DFT results

* VNbB4 in Pmmm, (1+1) SL: PET-OMAD-S (machine-learned potential) formation energy -0.76 eV/atom
* InHgMoF6 in P312, in the unit cell of MoZnInF6: HSE06 mean distance to the nearest neighbour 2.136 Å, mean distance from the Hg site to its 6 nearest neighbours 2.280 Å
* Co2Mo in Cmcm, under 10 GPa pressure: HISS+SOC calculated band gap 0.00 eV
* Ti5ZrC6 in P-3m1: HSE06 density of states within about 0.4 eV of the Fermi level 0.105 states/eV per atom
* MoSiGe in P3212, under 6 GPa pressure: HSE06 calculated smallest direct gap 1.002 eV
* CdZnAl4O8 in F-43m: PBEsol Poisson's ratio (Hill average) 0.316, longitudinal speed of sound in a polycrystal 7.833 km/s, transverse speed of sound in a polycrystal 4.064 km/s, elastic Debye temperature 628.3 K
* Au3Pd in Pmm2: MS-PBEl formation energy -0.05 eV/atom; vs lab value: Au3Pd (alloy, Fm-3m): formation enthalpy = -32 kJ/mol (298 K, direct reaction calorimetry)
* PbSrF6 in R-3m: PBEsol+U (remark: without LO-TO splitting) highest zone-center phonon frequency 525 cm-1
* AuMoHf2 in P4/mmm: HSE12s calculated band gap 0.00 eV
* PtRu2Sc3 in P4/mmm: PBEsol resistivity from phonons at 300 K (in the basal plane) 6.174 μΩ cm, resistivity from phonons at 300 K (along c) 5.943 μΩ cm, electron-phonon coupling constant λ 0.133, electrons' mean free path at 300 K 24.68 nm
* ordered Nb0.75Ta0.25Mo in P4/mmm: PBEsol (remark: without LO-TO splitting) highest zone-center phonon frequency 261 cm-1
* Zr5Zn in P4/mmm: LDA (remark: without LO-TO splitting) highest zone-center phonon frequency 207 cm-1
* CaSbO2Cl in P21/m, (001) in-plane biaxial strain of +1%: r2SCAN lowest optical phonon at the zone centre (negative if imaginary) 85.50 cm⁻¹, mean electronic relative permittivity 3.623, long-wavelength refractive index (mean over directions) 1.903
* LaPtSn in P-6m2, -3.6% biaxial strain in the (11-20) plane: HSEsol lowest optical phonon at the zone centre (negative if imaginary) 91.93 cm⁻¹
* Bi3SbS4O4 in Amm2: SOGGA (remark: doubtful: the cell and its end members may not have kept one structure) energy of mixing from BiSO and SbSO in the I4/mmm structure -4.623 meV/atom
* SiSSe in I212121: PBEsol calculated smallest direct gap 2.420 eV
* In2AlBP4 in Amm2: GFN1-xTB (tight binding) lowest optical phonon at the zone centre (negative if imaginary) 29.69 cm⁻¹
* Li2CsCl2I in P21/m: r2SCAN (remark: without LO-TO splitting) highest zone-center phonon frequency 481 cm-1
* Cu2InGaS4 in I-4, +1.8% shear strain between [001] and [110]: HISS (remark: without LO-TO splitting) highest zone-center phonon frequency 364 cm-1
* In2MgSe4 in I-42m: WC volume 27.6 Å³/atom
* CsAuS3 in C2/c: r2SCAN (remark: doubtful) hole mass (harmonic mean over directions) 1.998 m_e
* ordered Sc0.75Al0.25N in C2/m: r2SCAN density 4.249 g/cm³, mean distance to the nearest neighbour 2.164 Å, lattice constant a 10.29 Å, lattice constant b 3.107 Å, lattice constant c 5.403 Å, β of the conventional cell 99.62 °
* PbAt2 in P63mc, under uniaxial strain of -1.2% in the [11-20] direction: LDA energy relative to the unstrained cell 0.428 meV/atom, uniaxial stress, positive in tension -0.278 GPa
* HgPdHf4 in P4/mmm: PBEsol volume 19.9 Å³/atom